Simulation summary

* ScMnNS in P4/mmm, No. 123: r²SCAN ρ_calc 4.302 g/cm3, average nearest-neighbor distance ⟨dNN⟩ 2.357 Å, cell length a 3.333 Å, unit cell dimension c 5.072 Å, Mn-site bond length averaged over the 6 nearest neighbours 2.416 Å
* C4H7I2NS2 in Cc: SevenNet-l3i5 (machine-learned potential) cell volume per atom 19.0 A^3/atom; vs lab value: volume = 15.58 Å³/atom (293 K, diffraction)
* Nb3Ru5Ni4 in Pmmm, No. 47, -1% biaxial strain in the (100) plane: PET-MAD-S 1.6 (machine-learned potential) E(ε) − E(0) 2.825 meV/atom, mean in-plane stress (negative in compression) -3.431 GPa
* Sr2HfPtO6 in C2/m, No. 12, at 20 GPa: HSE computed bandgap 3.85 eV
* GeH4 in I-43m: r2SCAN+D3(BJ) (remark: doubtful: two programs disagree under rev-vdW-DF2) cell volume per atom 13.9 A^3/atom
* TaWMo2S8 in Cm: r2SCAN+D3(BJ) E_f -1.08 eV per atom
* SrPt4Sn in F-43m, No. 216: GGA-PBEsol bulk modulus B0 158 GPa
* RbLuTe2 in P63/mmc: r²SCAN elastic stiffness c13 17.68 GPa, elastic stiffness c33 55.20 GPa, elastic stiffness c44 19.34 GPa, isotropic Poisson ratio (VRH) 0.244, longitudinal sound speed in the polycrystalline material 3.091 km s⁻¹, polycrystalline shear wave velocity 1.799 km s⁻¹
* ordered Ge1.5Si1.5C in Pm, No. 6, +1.5% biaxial strain in the (001) plane: r²SCAN longest C bond length in the first coordination shell 1.579 Å, out-of-plane strain ε⊥ for the (001) orientation -1.045 %
* Ba3In2As2P2 in Cm, No. 8, +0.75% biaxial strain in the (001) plane: GW (G0W0@r2SCAN) computed lowest direct bandgap 1.020 eV
* LiBi2NbO6 in R3, R3 order with 71% unlike pairs: HSE (remark: doubtful: a label or description may not fit the structure that was computed) median of the optical transition energies 7.168 eV
* RbCaSbCl6 in P312, No. 149: HSE E_f -1.72 eV per atom
* MoAl5 in P6322, No. 182: GGA-PBEsol cell volume per atom 15.1 A^3/atom; vs lab value: volume = 15.43 Å³/atom (diffraction)
* NbAu2 in P6/mmm, No. 191, -1.5% biaxial strain in the (11-20) plane: r²SCAN cell length a 4.623 Å, unit cell dimension c 2.707 Å, ρ_calc 15.92 g/cm3, average nearest-neighbor distance ⟨dNN⟩ 2.685 Å, min. Au–1NN distance 2.674 Å, longest Au bond length in the first coordination shell 3.031 Å; vs lab value: unstrained NbAu2 (P6/mmm): a = 4.63, c = 2.73 Å (diffraction)
* C2P2Te3 in Pnma: HSE computed lowest direct bandgap 0.736 eV, hole conductivity effective mass (directional harmonic mean) 0.983 m_0
* Ru2CoPt4Al in P4/mmm, No. 123, on the lattice of Ru2CoPt4Cu: r²SCAN average nearest-neighbor distance ⟨dNN⟩ 2.705 Å, Al-site bond length averaged over the 12 nearest neighbours 2.722 Å
* C4H20Cl6Ir2O6 in P-1, No. 2, -1.5% uniaxial strain along [100]: HSE06+D3 computed lowest direct bandgap 3.777 eV, E(ε) − E(0) 0.311 meV/atom, σ_uniaxial (tensile > 0) -0.398 GPa
* BiSeBr in P63mc, No. 186: QSGW computed lowest direct bandgap 2.487 eV; vs lab value: BiSeBr (Pnma): smallest direct gap = 1.54 eV (film, room-temperature photoluminescence peak)
* Zr3Ta5N6 in C2/m, No. 12, on the lattice of Ta5Nb3N6: r²SCAN ΘD (elastic) 507.1 K
* Cr7Pb in I4/mmm, No. 139: DFT-LDA total magnetic moment per atom 0.00 μB/atom
* K2Mg2SbBi in I-4m2, No. 119: MACE-MPA-0 (machine-learned potential) cell volume per atom 33.7 A^3/atom
* SnReS4 in P2/m, No. 10, on the lattice of SnReSe4: r²SCAN average DOS within approximately ±0.2 eV of the Fermi level 0.365 states/eV per atom, spin polarization near the Fermi level 31.45 %, largest on-site spin moment 2.242 μB
* NbRu3O8 in C2/m, No. 12: SevenNet-l3i5 (machine-learned potential) bulk modulus B0 248 GPa
* IrCo2AgAl4 in R-3m, No. 166: MACE-MPA-0 (machine-learned potential) (remark: without LO-TO splitting) highest optical phonon frequency at Γ 316 cm⁻¹
* K2CdTiO4 in I-4, No. 82: GGA-PBEsol electron band mass 0.67 m_0
* MgK2SiSe4 in I-42m, No. 121: r²SCAN E_f -1.05 eV per atom
* Fe3Cu in Pm-3m: PBEsol+SOC computed bandgap 0.00 eV
* WMo2TiSe8 in P3m1, +1.2% uniaxial strain along [11-20]: DFT-LDA average DOS within approximately ±0.4 eV of the Fermi level 0.167 states/eV per atom
* Rb2CuNiCl6 in P-3m1, +1% biaxial strain in the (0001) plane: r²SCAN largest on-site spin moment 1.579 μB, E(ε) − E(0) 0.516 meV/atom, mean in-plane stress (negative in compression) 0.435 GPa
* WOs2Ni in P4/mmm, No. 123, on the lattice of WFe2Ni: MACE-MPA-0 (machine-learned potential) elastic stiffness c44 378.4 GPa, isotropic Poisson ratio (VRH) 0.337, longitudinal sound speed in the polycrystalline material 7.163 km s⁻¹, polycrystalline shear wave velocity 3.549 km s⁻¹, ΘD (elastic) 520.9 K
* Al6N2P3As in P3m1, No. 156: DFT-LDA reflectance at 589 nm 27.20 %, refractive index n (λ = 589 nm) 3.174, k (589 nm) 0.129, refractive index n (λ = 193 nm) 1.780, k (193 nm) 2.553
* Ba2Au4Zn3Ga in P-4m2, No. 115: GGA-PBEsol average DOS within approximately ±0.2 eV of the Fermi level 0.453 states/eV per atom